Volume: theory against experiment

K4CdAs2 (R-3m): experiment: 38.42 Å³/atom (diffraction) | calculated: r²SCAN 38.44 Å³/atom; PBEsol 37.51 Å³/atom; HSE06 39.05 Å³/atom
C4H9NO3 (P212121): experiment: 8.27 Å³/atom (100 K, diffraction); 8.38 Å³/atom (100 K, diffraction) | calculated: HSE06+D3 7.721 Å³/atom; r2SCAN+D4 7.677 Å³/atom; MACE-MPA-0+D3(BJ) (machine-learned potential) 8.438 Å³/atom
10H-ZnS: experiment: 19.76 Å³/atom (10-layer polytype, diffraction) | calculated: PBEsol 19.21 Å³/atom; r²SCAN 19.57 Å³/atom; LDA 18.71 Å³/atom
C8H5NO6 (C2/c): experiment: 10.83 Å³/atom (150 K, diffraction) | calculated: r2SCAN+rVV10 10.36 Å³/atom
Na2SrMnV2O8 (P21/c): experiment: 13.29 Å³/atom (293 K, diffraction) | calculated: r2SCAN+U 13.12 Å³/atom; r²SCAN 13.01 Å³/atom
K2GaB5O10·4H2O (C2221): experiment: 11.22 Å³/atom (291 K, diffraction) | calculated: r²SCAN 10.9 Å³/atom
Cu2ZnSnS4 (I-4): experiment: 20.02 Å³/atom (293 K, diffraction) | calculated: HSE06 20.21 Å³/atom; PBEsol 19.44 Å³/atom; r²SCAN 19.82 Å³/atom
CoP2O6 (C2/c): experiment: 11.84 Å³/atom (diffraction) | calculated: r2SCAN+U+rVV10 11.69 Å³/atom; r²SCAN 11.8 Å³/atom; r2SCAN+U 11.92 Å³/atom
cubic K2TeCl6: experiment: 28.96 Å³/atom (diffraction) | calculated: PBEsol 28.44 Å³/atom; r²SCAN 29.26 Å³/atom; PET-OMAD-S (machine-learned potential) 28.57 Å³/atom
C4H4Li2O6 (C2221): experiment: 9.54 Å³/atom (120 K, diffraction) | calculated: r2SCAN+rVV10 9.27 Å³/atom
Pb2YSbO6 (C2/c): experiment: 14.33 Å³/atom (300 K, diffraction) | calculated: r²SCAN 14.46 Å³/atom; PBE 14.9 Å³/atom; HSE06 14.45 Å³/atom
C14 SrMg2 (P63/mmc): experiment: 31.40 Å³/atom (diffraction) | calculated: LDA 29.07 Å³/atom; PBEsol 30.44 Å³/atom; MACE-MPA-0 (machine-learned potential) 31.49 Å³/atom